Relaxed structures from a DFT study of vanadium (V, which isn't a vacancy) on Ba's site in BaTiO3 (P4mm)

They can include metastable forms and reference structures, such as a clean host or a free molecule. Learned potentials proposed many of the starting structures, and made any amorphous part.

A periodic cell (Ba11O36Ti12V, charge +3), relaxed in r2SCAN with forces of up to 0.12 eV/Å left:
60
Lattice="-3.972 -7.944 -4.1134 3.972 -7.944 4.1134 -7.944 3.972 4.1134" pbc="T T T"
Ti -5.838 -6.027 -2.198
O -1.939 -11.941 -2
O -3.96 -9.954 -1.971
O -5.972 -7.928 -1.975
O -1.959 -7.944 -1.99
O -7.969 -5.912 -2.001
O -3.952 -5.922 -1.995
Ba -3.976 -7.942 -0.055
Ba -0.024 -11.919 -0.013
Ba -7.939 -3.988 -0.011
Ba -3.985 -3.987 -0.019
Ba -0.021 -3.981 -0.007
O -1.968 -13.918 0.099
O -1.993 -9.922 0.133
O -5.962 -5.975 0.119
O -1.984 -5.973 0.106
O -9.967 -5.937 0.096
O -5.967 -1.972 0.111
O -1.931 -1.936 0.068
O -6.004 -9.967 0.222
Ti -2.059 -5.99 1.927
Ti -10.013 -5.874 1.913
Ti -6.029 -5.931 1.933
Ti -9.942 -2.07 1.917
Ti -5.978 -2.018 1.929
Ti -1.951 -1.949 1.884
Ti -1.996 -9.96 1.953
Ti 1.88 -10.049 1.984
Ti -5.866 -9.823 2.029
Ti 1.871 -5.839 2.006
O -1.965 -11.886 2.101
O -4.007 -9.976 2.129
O 0.035 -9.879 2.113
O -6.019 -7.977 2.142
O -1.993 -7.942 2.126
O -7.934 -5.956 2.099
O -3.968 -5.981 2.089
O 0.039 -6.009 2.122
O -5.962 -3.969 2.078
O -1.963 -3.963 2.069
O -7.937 -1.988 2.104
O -3.965 -1.956 2.062
O -9.876 0.036 2.106
O -6.007 0.032 2.129
Ba -3.957 -3.956 3.89
Ba -3.957 -7.924 4.097
Ba 0.012 -7.948 4.105
Ba -7.952 -3.971 4.078
Ba -0.021 -3.963 4.086
Ba -3.967 -0.015 4.087
O -5.958 -9.939 4.219
O -5.917 -5.914 4.284
O -2.021 -5.91 4.306
O -5.908 -2.024 4.301
Ti -1.857 -6.061 6.121
O -3.975 -5.672 6.394
O -5.666 -3.972 6.402
O -2.29 -3.979 6.43
O -3.97 -2.291 6.443
V -3.994 -4 7.062

A periodic cell (Ba11O36Ti12V, charge +1, atomic moments summing to 1.8 μB), relaxed in r2SCAN with forces of up to 0.23 eV/Å left:
60
Lattice="-3.972 -7.944 -4.1134 3.972 -7.944 4.1134 -7.944 3.972 4.1134" pbc="T T T"
Ti -5.872 -6.02 -2.176
O -1.94 -11.945 -1.992
O -3.95 -9.958 -1.962
O -5.962 -7.929 -1.96
O -1.944 -7.943 -1.971
O -7.967 -5.925 -1.99
O -3.952 -5.922 -1.971
O -1.936 -3.935 -2
Ba -0.017 -11.933 -0.013
Ba -3.965 -7.945 -0.025
Ba -0.003 -7.941 -0.004
Ba -7.947 -3.98 -0.026
Ba -3.972 -3.975 -0.005
Ba -0.018 -3.958 -0.013
O -1.978 -13.897 0.133
O -1.981 -9.926 0.142
O -9.926 -5.961 0.13
O -5.954 -5.97 0.138
O -1.972 -5.965 0.124
O -5.953 -1.977 0.126
O -1.967 -1.977 0.115
O -5.964 -9.944 0.174
Ti -10.007 -5.894 1.936
Ti -9.952 -2.051 1.937
Ti -1.963 -1.956 1.918
Ti -1.987 -9.957 1.971
Ti -5.904 -9.879 1.996
Ti -2.033 -5.978 1.955
Ti -6.019 -5.948 1.965
Ti -5.978 -2.002 1.958
O -1.957 -11.888 2.127
O -3.991 -9.961 2.132
O 0.039 -9.892 2.116
O -5.991 -7.976 2.141
O -1.98 -7.946 2.134
O -7.917 -5.954 2.119
O -3.947 -5.974 2.111
O 0.052 -5.998 2.126
O -5.95 -3.97 2.107
O -1.953 -3.976 2.105
O -7.924 -1.99 2.115
O -3.954 -1.968 2.099
O -5.99 0.03 2.131
O -6.136 -11.917 2.261
O -7.93 -10.112 2.256
Ba -3.95 -3.958 3.972
Ba 0.031 -7.951 4.106
Ba -3.951 -7.937 4.103
Ba 0 -3.97 4.107
Ba -3.966 -0.011 4.094
O -5.945 -9.923 4.246
O -5.928 -5.939 4.255
O -1.989 -5.934 4.269
O -5.928 -2.002 4.253
Ti -6.003 -6.022 6.094
Ti -1.907 -6.012 6.103
Ti -6.017 -1.923 6.094
O -3.967 -5.775 6.355
O -5.767 -3.969 6.354
V -3.978 -3.977 7.158

A periodic cell (Ba11O36Ti12V, charge -1, atomic moments summing to 3.6 μB), relaxed in r2SCAN with forces of up to 0.22 eV/Å left:
60
Lattice="-3.972 -7.944 -4.1134 3.972 -7.944 4.1134 -7.944 3.972 4.1134" pbc="T T T"
Ti -5.903 -5.996 -2.18
O -1.956 -11.941 -1.995
O -3.956 -9.96 -1.975
O -5.969 -7.946 -1.967
O -1.957 -7.946 -1.977
O -7.956 -5.962 -1.998
O -3.948 -5.933 -1.978
O -1.951 -3.943 -1.998
Ba -3.968 -7.947 -0.045
Ba -7.96 -3.984 -0.012
Ba -3.976 -3.979 -0.014
O -1.993 -13.886 0.107
O -1.988 -9.928 0.128
O -9.925 -5.972 0.106
O -5.961 -5.974 0.128
O -1.983 -5.965 0.115
O -5.964 -1.976 0.111
O -1.983 -1.992 0.094
O -5.958 -9.943 0.16
Ti -9.987 -5.911 1.926
Ti -9.971 -2.036 1.926
Ti -1.946 -1.941 1.916
Ti -5.911 -9.917 2.008
Ti -1.993 -9.944 1.977
Ti -5.994 -5.967 1.971
Ti -2.01 -5.969 1.959
Ti -5.973 -1.995 1.964
O -1.981 -11.917 2.12
O -3.981 -9.936 2.125
O 0.016 -9.918 2.12
O -5.995 -7.957 2.125
O -1.986 -7.934 2.126
O -7.936 -5.959 2.114
O -3.98 -5.972 2.112
O 0.013 -5.971 2.118
O -5.96 -3.968 2.096
O -1.98 -3.972 2.1
O -7.934 -1.988 2.112
O -3.986 -1.964 2.096
O -5.997 0.021 2.116
O -6.001 -11.912 2.224
O 2.027 -7.942 2.22
Ba -3.97 -3.956 3.981
Ba -7.949 -7.959 4.097
Ba -3.982 -7.926 4.11
Ba 0.02 -7.943 4.106
Ba -7.945 -3.976 4.09
Ba 0.002 -3.969 4.091
Ba -7.947 0.01 4.091
Ba -3.989 -0.021 4.099
O -5.944 -9.911 4.22
O -5.95 -5.93 4.243
O -5.952 -2.009 4.246
O -1.989 -5.932 4.257
Ti -6.01 -5.985 6.101
Ti -1.925 -5.98 6.114
Ti -6.017 -1.958 6.102
O -3.971 -5.806 6.293
O -3.974 -2.134 6.301
V -3.98 -3.975 7.156

A periodic cell (Ba11O36Ti12V, atomic moments summing to 2.7 μB), relaxed in r2SCAN with forces of up to 0.20 eV/Å left:
60
Lattice="-3.972 -7.944 -4.1134 3.972 -7.944 4.1134 -7.944 3.972 4.1134" pbc="T T T"
Ti -5.888 -5.999 -2.172
O -1.953 -11.938 -1.993
O -3.95 -9.956 -1.958
O -5.964 -7.936 -1.959
O -1.946 -7.946 -1.968
O -7.97 -5.934 -1.988
O -3.946 -5.931 -1.967
O -1.947 -3.946 -1.999
Ba -0.017 -11.938 -0.014
Ba -3.971 -7.943 -0.03
Ba -7.947 -3.985 -0.019
Ba -3.969 -3.977 0
Ba -0.016 -3.956 -0.014
O -1.991 -13.887 0.128
O -1.983 -9.926 0.143
O -9.924 -5.964 0.122
O -5.955 -5.967 0.13
O -1.973 -5.968 0.126
O -5.954 -1.977 0.116
O -1.974 -1.982 0.111
O -5.965 -9.938 0.166
Ti -9.993 -5.9 1.935
Ti -9.96 -2.045 1.935
Ti -1.948 -1.946 1.927
Ti -5.917 -9.883 2
Ti -1.985 -9.947 1.982
Ti -5.997 -5.953 1.964
Ti -2.015 -5.975 1.966
Ti -5.966 -2 1.96
O -1.959 -11.904 2.128
O -3.994 -9.96 2.131
O 0.04 -9.899 2.118
O -5.983 -7.963 2.141
O -1.984 -7.943 2.133
O -7.924 -5.957 2.123
O -3.965 -5.972 2.112
O 0.044 -5.994 2.121
O -5.952 -3.97 2.111
O -1.958 -3.974 2.108
O -7.925 -1.991 2.118
O -3.97 -1.966 2.102
O -5.982 0.02 2.129
O -6.117 -11.917 2.243
O -7.936 -10.079 2.246
Ba -3.942 -3.961 3.983
Ba -3.953 -7.933 4.11
Ba 0.042 -7.943 4.107
Ba -7.939 -3.973 4.108
Ba -0.006 -3.973 4.108
Ba -3.959 -0.005 4.1
O -5.938 -9.921 4.236
O -5.932 -5.942 4.249
O -1.987 -5.943 4.259
O -5.929 -1.997 4.255
Ti -5.99 -6.015 6.099
Ti -1.924 -6.007 6.104
Ti -6.002 -1.929 6.104
O -3.966 -5.811 6.343
O -5.78 -3.97 6.342
V -3.971 -3.979 7.164

A periodic cell (Ba11O36Ti12V, charge +2, atomic moments summing to 0.9 μB), relaxed in r2SCAN with forces of up to 0.23 eV/Å left:
60
Lattice="-3.972 -7.944 -4.1134 3.972 -7.944 4.1134 -7.944 3.972 4.1134" pbc="T T T"
Ti -5.859 -6.027 -2.2
O -1.945 -11.948 -1.998
O -3.959 -9.96 -1.984
O -5.973 -7.928 -1.985
O -1.953 -7.944 -1.997
O -7.975 -5.918 -1.99
O -3.957 -5.921 -1.998
Ba -3.981 -7.948 -0.053
Ba -0.029 -11.933 -0.021
Ba -7.937 -3.983 -0.024
Ba -3.988 -3.986 -0.018
Ba -0.029 -3.966 -0.014
O -2.002 -13.883 0.114
O -1.993 -9.924 0.135
O -9.918 -5.978 0.115
O -5.964 -5.974 0.124
O -1.983 -5.971 0.113
O -5.964 -1.97 0.114
O -1.992 -1.99 0.089
O -5.988 -9.957 0.198
Ti -2.049 -5.989 1.941
Ti -10.011 -5.887 1.914
Ti -6.029 -5.938 1.943
Ti -9.947 -2.061 1.917
Ti -5.98 -2.009 1.938
Ti -1.964 -1.961 1.888
Ti -1.996 -9.963 1.959
Ti 1.898 -10.03 1.98
Ti -5.876 -9.838 2.009
Ti 1.888 -5.861 1.988
O -1.962 -11.878 2.114
O -4.003 -9.964 2.13
O 0.032 -9.885 2.103
O -6.007 -7.974 2.141
O -1.99 -7.939 2.127
O -7.925 -5.957 2.112
O -3.96 -5.975 2.095
O 0.041 -6.001 2.117
O -5.96 -3.969 2.089
O -1.964 -3.968 2.089
O -7.934 -1.987 2.113
O -3.974 -1.965 2.086
O -9.883 0.04 2.102
O -6.006 0.034 2.128
Ba -3.95 -3.959 3.91
Ba -3.95 -7.919 4.099
Ba 0.017 -7.949 4.109
Ba -7.955 -3.974 4.092
Ba -0.023 -3.965 4.103
Ba -3.958 -0.025 4.088
O -5.93 -9.906 4.231
O -5.925 -5.924 4.267
O -2.011 -5.919 4.29
O -5.925 -2.018 4.275
Ti -1.875 -6.043 6.112
O -3.977 -5.722 6.396
O -5.723 -3.969 6.394
O -2.227 -3.973 6.417
O -3.968 -2.225 6.413
V -3.987 -3.98 7.029

A periodic cell (Ba11O36Ti12V, charge +3), relaxed in r2SCAN with forces of up to 0.35 eV/Å left:
60
Lattice="-3.972 -7.944 -4.1134 3.972 -7.944 4.1134 -7.944 3.972 4.1134" pbc="T T T"
O -4.092 -7.87 -3.802
O -1.968 -7.964 -1.981
O -1.984 -12.016 -1.947
O -4.022 -5.907 -1.939
Ti -5.913 -5.946 -1.729
Ba -0.069 -3.919 -0.059
Ba -0.062 -11.97 0.013
Ba -3.978 -7.955 -0.022
Ba -0.08 -7.941 -0.032
Ba -8.034 -3.966 -0.001
Ba -3.997 -3.951 0.024
O -2.029 -9.948 0.129
O -9.904 -6.036 0.126
O -6.01 -5.961 0.071
O -1.998 -5.965 0.116
O -5.993 -2.007 0.069
O -2.076 -2.004 0.055
O -6.005 -9.942 0.179
Ti -10.054 -5.89 1.908
Ti -2.076 -5.909 1.934
Ti -9.99 -2.082 1.901
Ti -6.007 -1.996 1.911
Ti -1.959 -1.853 1.858
O -2.032 -12.022 2.016
Ti 1.863 -10.023 2.002
Ti -2.033 -9.89 1.955
Ti -5.916 -9.841 1.999
O 1.983 -11.844 2.083
O -4.034 -9.985 2.117
O -0.008 -9.912 2.075
O -6.027 -7.962 2.117
O -2.026 -8.004 2.107
O -7.945 -5.981 2.122
O -3.989 -5.982 2.084
O -6.009 -3.994 2.078
O -1.997 -4.003 2.072
O -7.992 -1.985 2.08
O -4.034 -1.964 2.068
O -0.039 -2.043 2.131
O -6.039 0.036 2.074
O -2.089 0.03 2.122
O 2.116 -7.888 2.226
O 0.045 -6.023 2.157
Ti -6.082 -5.932 2.17
Ba -3.961 -3.943 3.892
Ba -0.027 -7.958 4.09
Ba -3.987 -7.931 4.101
Ba -0.072 -3.941 4.08
O -6.004 -1.988 4.122
Ba -4.009 -0.026 4.107
O -5.963 -9.863 4.228
O -5.983 -5.931 4.166
O -2.032 -5.925 4.255
Ti -6.078 -1.925 5.898
Ti -1.918 -6.03 6.075
O -0.031 -5.94 6.151
O -4.04 -5.74 6.325
O -4.059 -2.157 6.348
O -2.232 -3.962 6.362
V -4.026 -3.956 6.962

A periodic cell (Ba11O36Ti12V, atomic moments summing to 2.7 μB), relaxed in r2SCAN with forces of up to 0.10 eV/Å left:
60
Lattice="-3.972 -7.944 -4.1134 3.972 -7.944 4.1134 -7.944 3.972 4.1134" pbc="T T T"
Ti -2.131 -9.881 -2.111
Ti -5.924 -6.002 -2.121
Ti -2.093 -6.015 -2.141
O -2.027 -11.857 -1.984
O -5.994 -7.888 -1.892
O -1.974 -7.908 -1.908
O -7.991 -5.895 -1.931
O -3.984 -5.926 -1.927
O -2.013 -3.952 -1.949
O -3.974 -9.897 -1.815
Ba -3.989 -11.906 0.033
Ba -0.06 -11.903 0.023
Ba -0.044 -7.942 0.034
Ba -8.022 -3.98 0.02
Ba -3.991 -3.963 0.045
Ba -0.033 -4.025 0.028
Ba -4.016 -7.935 0.067
O -10.196 -5.812 0.139
O -2.008 -13.863 0.178
O -5.997 -9.931 0.206
O -1.986 -9.906 0.196
O -2 -5.957 0.178
O -5.966 -5.929 0.175
O -5.976 -1.973 0.158
O -1.735 -1.826 0.151
Ti -2.074 -9.954 2.041
Ti 1.925 -9.981 1.995
Ti -6.051 -5.968 2.011
Ti -2.05 -5.976 2.022
Ti -6.032 -2.011 1.999
Ti -1.981 -1.95 2.008
Ti -6.087 -9.944 2.06
O -7.952 -9.797 2.148
O -7.967 -5.933 2.098
O -1.937 -3.927 2.128
O -7.926 -1.972 2.137
O -3.897 -1.976 2.086
O -1.971 -11.874 2.181
O -3.988 -9.959 2.175
O 0.048 -9.869 2.201
O -5.955 -7.903 2.181
O -2.003 -7.919 2.189
O 0.057 -6.005 2.156
O -3.95 -5.924 2.169
O -5.961 -3.94 2.159
O -5.932 0.016 2.171
Ba -4.008 -7.943 4.134
Ba 0.039 -7.947 4.136
Ba -3.988 -3.962 4.1
Ba -4.009 0.005 4.144
O -5.988 -9.91 4.27
O -5.999 -5.924 4.265
O -1.971 -5.93 4.262
O -5.944 -2.005 4.288
Ti -1.963 -6.005 6.1
O -3.973 -6.032 6.205
Ti -5.972 -1.994 6.152
O -2.234 -3.966 6.377
O -5.711 -3.95 6.383
V -4.003 -4.595 7.589

A periodic cell (Ba25O78Ti26V, charge +3), relaxed in r2SCAN:
130
Lattice="11.9159 3.972 0 0 11.9159 -4.1134 3.972 0 12.3402" pbc="T T T"
Ti 5.914 9.937 -2.152
Ti 1.903 10.017 -2.197
Ti 9.974 14.006 -2.194
Ti 9.907 10.012 -2.134
O 0.025 5.925 -1.991
O 1.999 7.897 -1.997
O 5.998 7.878 -2.02
O 4.014 9.902 -2
O 7.987 9.886 -2.005
O 2.046 11.904 -1.953
O 5.977 11.893 -2.01
O 9.945 11.873 -1.999
O 11.918 13.838 -1.952
O 7.94 13.894 -1.991
Ba 7.967 3.942 0.015
Ba 3.99 3.962 0.005
Ba 3.963 7.944 -0.03
Ba 11.941 7.913 0.02
Ba 7.941 7.957 -0.022
Ba 3.986 11.899 -0.041
Ba 7.958 11.922 -0.037
Ba 11.92 11.908 -0.01
O 2.035 2.041 0.127
O 5.979 1.988 0.106
O 1.992 5.93 0.109
O 5.981 5.949 0.076
O 1.986 9.913 0.12
O 5.992 9.898 0.1
O 9.941 9.91 0.112
O 9.936 13.904 0.142
O 11.845 4.046 0.348
Ti 1.959 1.935 1.924
Ti 5.996 5.937 1.933
Ti 1.99 9.873 1.938
Ti 5.989 9.886 1.934
Ti 9.953 9.927 1.946
Ti 5.975 1.974 1.953
Ti 2.013 5.907 1.953
O 8.003 5.953 2.018
O 9.926 7.869 2.03
Ti 9.935 13.885 1.959
O 3.984 1.98 2.108
O 1.992 3.99 2.122
O 5.978 3.986 2.097
O 3.993 5.963 2.091
O 1.988 7.948 2.115
O 5.984 7.935 2.107
O 3.989 9.913 2.089
O 7.951 9.91 2.116
O 11.907 9.912 2.11
O 5.978 11.917 2.087
O 9.926 11.898 2.112
O 11.918 13.897 2.127
O 9.878 3.995 2.163
O 11.889 6.009 2.173
Ti 9.982 5.949 2.392
Ba 3.999 11.882 3.895
Ba 7.928 3.94 4.126
Ba 11.947 3.938 4.114
Ba 3.982 3.952 4.059
Ba 3.99 7.919 4.067
Ba 7.942 7.955 4.116
Ba 11.955 7.972 4.13
Ba 7.957 11.9 4.072
Ba 11.924 11.886 4.07
O 1.981 1.989 4.225
O 5.968 1.986 4.227
O 5.992 5.959 4.238
O 9.916 5.976 4.198
O 9.934 9.908 4.247
O 13.922 9.941 4.249
O 9.934 13.891 4.249
O 5.932 9.956 4.274
O 13.935 13.927 4.281
Ti 13.908 5.918 6.042
Ti 5.967 1.948 6.055
Ti 5.966 5.9 6.079
Ti 6.041 9.85 6.111
Ti 9.988 9.937 6.087
Ti 13.951 9.866 6.086
Ti 13.837 13.801 6.104
Ti 9.945 13.89 6.081
O 3.98 1.999 6.204
O 7.943 1.994 6.238
O 5.965 3.987 6.229
O 9.934 3.996 6.234
O 13.899 3.983 6.206
O 3.987 5.966 6.232
O 7.956 5.979 6.242
O 11.897 5.975 6.215
O 5.918 7.988 6.228
O 9.924 7.953 6.245
O 13.908 7.97 6.22
O 7.907 9.984 6.226
O 11.921 9.952 6.232
O 9.943 11.922 6.233
O 13.951 11.957 6.236
O 11.943 13.932 6.222
Ti 9.941 5.953 6.292
O 3.949 10.141 6.37
O 5.743 11.926 6.376
V 3.962 11.927 6.993
Ba 11.912 3.931 8.189
Ba 3.996 3.991 8.192
Ba 7.935 3.961 8.208
O 13.914 5.947 8.248
Ba 7.934 7.947 8.239
Ba 3.97 7.985 8.224
Ba 11.909 7.985 8.212
Ba 7.921 11.915 8.229
Ba 11.909 11.903 8.235
O 9.963 5.939 8.291
O 9.932 9.918 8.343
O 5.929 1.948 8.389
O 5.964 5.95 8.351
O 6.005 9.882 8.351
O 13.925 9.907 8.357
O 13.841 13.859 8.357
Ti 13.846 6.005 10.026
Ti 6.044 2.065 10.219
Ti 5.887 6.025 10.197
Ti 9.863 5.95 10.242
O 7.924 1.933 10.336
O 5.93 3.913 10.342
O 9.941 3.947 10.334
O 8 5.919 10.324
O 12.023 5.872 10.382
O 13.973 7.811 10.409
O 3.931 1.802 10.479
O 14.079 4.016 10.488

A periodic cell (Ba25O78Ti26V, charge +1, atomic moments summing to 1.8 μB), relaxed in r2SCAN:
130
Lattice="11.9159 3.972 0 0 11.9159 -4.1134 3.972 0 12.3402" pbc="T T T"
Ti 5.923 9.932 -2.155
Ti 1.913 10.008 -2.188
Ti 9.914 9.996 -2.158
Ti 9.964 13.974 -2.195
O 0.017 5.943 -2.003
O 1.988 7.92 -2.014
O 5.976 7.917 -2.001
O 3.995 9.92 -2.016
O 7.977 9.903 -2.009
O 2.012 11.912 -1.969
O 5.977 11.903 -2.009
O 9.947 11.894 -2.017
O 7.962 13.9 -2.018
O 11.921 13.874 -1.97
Ba 3.975 3.967 -0.007
Ba 7.966 3.97 -0.017
Ba 3.967 7.946 -0.031
Ba 7.951 7.94 -0.023
Ba 11.921 7.918 -0.02
Ba 3.977 11.91 -0.039
Ba 7.959 11.919 -0.041
Ba 11.913 11.911 -0.014
O 1.981 1.968 0.116
O 5.965 1.981 0.102
O 9.95 5.943 0.116
O 1.99 5.951 0.102
O 5.965 5.953 0.104
O 1.984 9.926 0.115
O 5.972 9.922 0.102
O 9.939 9.924 0.105
O 9.938 13.905 0.129
Ti 1.941 1.939 1.92
Ti 5.956 1.98 1.945
Ti 1.999 5.922 1.943
Ti 5.99 5.945 1.945
Ti 9.989 5.908 1.919
Ti 1.983 9.899 1.94
Ti 5.972 9.906 1.937
Ti 9.941 9.896 1.943
Ti 9.936 13.882 1.952
O 3.987 1.975 2.095
O 1.989 3.978 2.098
O 5.965 3.97 2.101
O 9.918 3.974 2.142
O 3.972 5.961 2.103
O 7.944 5.953 2.097
O 11.923 5.979 2.142
O 5.967 7.946 2.104
O 1.989 7.954 2.109
O 9.94 7.952 2.098
O 3.983 9.929 2.091
O 7.948 9.929 2.104
O 11.92 9.933 2.105
O 5.971 11.922 2.089
O 9.93 11.926 2.11
O 11.923 13.908 2.119
Ba 3.978 11.909 3.965
Ba 3.974 3.951 4.061
Ba 7.952 3.965 4.083
Ba 11.915 3.971 4.09
Ba 3.981 7.924 4.062
Ba 7.971 7.925 4.065
Ba 11.919 7.94 4.083
Ba 7.963 11.901 4.064
Ba 11.92 11.897 4.067
O 1.985 1.989 4.237
O 5.97 1.986 4.222
O 5.962 5.958 4.237
O 9.935 5.96 4.25
O 5.947 9.945 4.242
O 9.935 9.932 4.244
O 13.91 9.929 4.243
O 9.934 13.898 4.248
O 13.926 13.919 4.251
Ti 5.968 1.961 6.053
Ti 5.967 5.907 6.071
Ti 9.936 5.944 6.077
Ti 13.9 5.93 6.06
Ti 6.024 9.868 6.075
Ti 9.981 9.924 6.08
Ti 13.933 9.876 6.079
Ti 13.859 13.839 6.083
Ti 9.934 13.894 6.08
O 3.981 2 6.21
O 7.942 1.997 6.228
O 5.962 3.986 6.223
O 9.934 3.988 6.236
O 13.901 3.983 6.211
O 3.974 5.961 6.229
O 7.934 5.982 6.229
O 11.922 5.976 6.234
O 5.921 7.982 6.227
O 9.922 7.97 6.235
O 13.905 7.963 6.231
O 7.913 9.979 6.226
O 11.921 9.952 6.228
O 9.949 11.93 6.235
O 13.947 11.956 6.229
O 11.947 13.939 6.222
O 3.975 10.105 6.336
O 5.778 11.905 6.345
V 3.976 11.906 7.131
Ba 3.975 3.975 8.199
Ba 7.949 3.979 8.191
Ba 11.91 3.974 8.188
Ba 7.944 7.946 8.211
Ba 11.908 7.945 8.207
Ba 3.972 7.973 8.204
Ba 7.926 11.913 8.214
Ba 11.915 11.918 8.221
O 5.958 5.954 8.347
O 5.945 9.942 8.347
O 9.936 9.927 8.339
O 13.911 9.927 8.337
O 13.919 13.916 8.339
O 5.947 1.957 8.36
O 13.93 5.933 8.358
O 9.931 5.953 8.356
Ti 6.011 2.04 10.195
Ti 5.919 6.027 10.189
Ti 9.876 5.954 10.196
Ti 13.845 6.014 10.195
O 7.925 1.934 10.336
O 5.925 3.911 10.339
O 9.919 3.95 10.346
O 7.954 5.931 10.338
O 11.957 5.9 10.338
O 13.955 7.89 10.338
O 3.982 1.789 10.454
O 14.091 3.964 10.46

A periodic cell (Ba25O78Ti26V, atomic moments summing to 2.7 μB), relaxed in r2SCAN with forces of up to 0.11 eV/Å left:
130
Lattice="11.9159 3.972 0 0 11.9159 -4.1134 3.972 0 12.3402" pbc="T T T"
Ti 5.937 9.928 -2.159
Ti 9.92 9.916 -2.154
Ti 1.889 9.975 -2.161
Ti 9.971 13.94 -2.164
O 3.963 9.934 -2.065
O 8.009 13.907 -2.076
O 5.974 7.934 -2.003
O 1.977 7.964 -2.046
O 7.951 9.94 -2.006
O 11.917 9.917 -2.005
O 2.002 11.934 -1.96
O 5.967 11.918 -2.01
O 9.954 11.939 -2.049
O 11.93 13.896 -1.881
Ba 7.954 11.922 -0.05
Ba 3.961 3.965 -0.019
Ba 7.985 3.959 -0.022
Ba 7.942 7.94 -0.03
Ba 11.907 7.929 -0.018
Ba 3.955 7.956 -0.043
Ba 3.966 11.913 -0.034
Ba 11.909 11.903 -0.02
O 1.979 1.993 0.1
O 5.954 1.975 0.101
O 1.982 5.968 0.106
O 5.962 5.952 0.106
O 9.931 5.963 0.103
O 1.992 9.932 0.123
O 5.946 9.929 0.104
O 9.926 9.94 0.105
O 9.92 13.906 0.121
Ti 1.912 1.94 1.914
Ti 5.923 1.983 1.939
Ti 9.966 5.904 1.915
Ti 5.968 5.952 1.946
Ti 5.953 9.923 1.946
Ti 9.921 9.909 1.948
Ti 1.981 5.937 1.951
Ti 1.978 9.92 1.958
Ti 9.925 13.896 1.957
O 3.99 1.984 2.09
O 1.983 3.982 2.102
O 5.971 3.964 2.103
O 3.972 5.954 2.102
O 7.939 5.957 2.097
O 11.917 5.99 2.139
O 1.987 7.948 2.115
O 5.955 7.943 2.105
O 9.929 7.957 2.103
O 3.976 9.928 2.113
O 7.94 9.929 2.096
O 11.911 9.936 2.114
O 5.965 11.914 2.102
O 9.919 11.921 2.12
O 11.912 13.898 2.11
O 9.923 3.992 2.158
Ba 3.963 3.955 4.07
Ba 7.946 3.967 4.082
Ba 11.907 3.984 4.102
Ba 3.972 7.926 4.076
Ba 7.955 7.923 4.071
Ba 11.908 7.942 4.09
Ba 3.969 11.899 4.066
Ba 7.94 11.913 4.082
Ba 11.903 11.902 4.081
O 5.972 1.983 4.219
O 5.959 5.951 4.238
O 5.977 9.934 4.228
O 13.9 9.924 4.241
O 13.884 13.907 4.23
O 1.98 1.99 4.251
O 9.928 5.963 4.261
O 9.912 9.928 4.252
O 9.932 13.891 4.255
Ti 5.954 1.971 6.062
Ti 5.959 5.928 6.077
Ti 13.894 5.944 6.079
Ti 9.918 5.952 6.091
Ti 5.988 9.873 6.06
Ti 9.946 9.925 6.093
Ti 13.899 9.894 6.078
Ti 13.854 13.84 6.063
Ti 9.871 13.888 6.098
O 3.976 1.979 6.222
O 7.939 1.986 6.233
O 5.953 3.965 6.229
O 9.933 3.97 6.245
O 13.892 3.972 6.229
O 7.939 5.944 6.236
O 3.971 5.96 6.224
O 11.914 5.963 6.246
O 5.982 7.942 6.244
O 13.905 7.943 6.239
O 9.907 7.954 6.247
O 3.977 9.841 6.178
O 11.913 9.916 6.229
O 9.951 11.912 6.241
O 13.881 11.914 6.245
O 7.913 9.968 6.259
O 5.721 11.895 6.332
O 11.958 13.934 6.259
V 3.962 11.288 7.542
Ba 3.971 3.955 8.205
Ba 7.926 3.951 8.217
Ba 11.902 3.963 8.209
Ba 3.969 7.89 8.216
Ba 7.935 7.935 8.224
Ba 11.92 7.923 8.225
Ba 7.884 11.905 8.208
Ba 11.915 11.908 8.223
O 5.963 5.941 8.344
O 9.94 9.93 8.339
O 13.896 9.913 8.341
O 5.713 10.058 8.317
O 14.159 14.04 8.317
O 5.953 1.949 8.375
O 13.908 5.921 8.379
O 9.923 5.951 8.362
Ti 5.873 1.965 10.23
Ti 5.948 5.947 10.19
Ti 9.924 5.939 10.204
Ti 13.931 5.935 10.23
O 7.939 1.928 10.348
O 3.978 2.079 10.319
O 5.976 3.975 10.347
O 9.911 3.955 10.349
O 11.943 5.896 10.346
O 7.949 5.964 10.343
O 13.89 7.946 10.345
O 14.149 3.958 10.449
